crystal & space group & case & measured & theory & remark & result \\
\hline
Ba2 Mn1 O8 P2 & C2/m, #12 & -1.6% biaxial strain in the (001) plane & - & PBEsol & - & magnetic moment 0.4 μB per atom \\
Ag1 Ti1 & Fd-3m, #227 & - & - & r2SCAN & doubtful & largest spin moment on one atom 1.525 μB \\
Co1 Cu1 F6 Rh1 & P312, #149 & - & - & rSCAN & - & magnetic moment 0.3 μB per atom \\
Co2 Cu2 Ni1 & R-3m, #166 & - & - & r2SCAN-L & doubtful: it includes the strain energy of another functional's geometry & formation energy 0.1 eV per atom \\
B1 Hf4 P3 & Pm-3m, #221 & - & - & SCAN & - & calculated band gap 0.0 eV \\
C6H4Br2O2Se & Pc & - & - & DSH & - & calculated smallest direct gap 5.799 eV \\
Au3 Ir1 & Pm-3m, #221 & - & - & HSE12s & - & calculated band gap 0.0 eV \\
Co1 Ge1 Ru1 Zr1 & F-43m, #216 & - & - & PBEsol & - & elastic constant C12 179.6 GPa; elastic constant C44 69.85 GPa; largest spin moment on one atom 0.818 μB; Poisson's ratio (Hill average) 0.377; longitudinal speed of sound in a polycrystal 5.459 km/s; transverse speed of sound in a polycrystal 2.430 km/s \\
Ba1 I1 O6 Tl1 & P312, #149 & - & - & r2SCAN-L & - & formation energy -1.2 eV per atom \\
Ga2 O11 Si3 Sn1 & P1, #1 & on the lattice of Al2SnSi3O11 & - & r2SCAN+D3(BJ) & - & electron effective mass 0.59 electron masses \\
Cr5 Cs1 S8 & C2/m, #12 & at 0.5 GPa & Cr5 Cs1 S8 (C2/m) at ambient pressure: volume = 18.73 Å³/atom (diffraction) & r2SCAN & - & volume 19 Å³ per atom \\
Re3 S5 Se1 & P3m1, #156 & - & - & rev-vdW-DF2 & doubtful: it relaxed to a cell whose proportions differ from the given one's by over 8% & formation energy -0.3 eV per atom \\
C2 Hg1 N2 Se2 & Cmce, #64 & - & - & HSE06+D3(BJ) & - & calculated band gap 0.0 eV \\
Al1 K1 Se2 & I-42d, #122 & at 8 GPa & - & MACE-MPA-0+D3(BJ) (machine-learned potential) & - & volume 23 Å³ per atom \\
Ba1 Ni1 O8 S2 & R-3, #148 & - & - & BLYP & - & magnetic moment 0.2 μB per atom \\
La4 O1 Sn2 & I4/mmm, #139 & - & - & BEEF-vdW & doubtful: it includes the strain energy of another functional's geometry & formation energy -1.3 eV per atom \\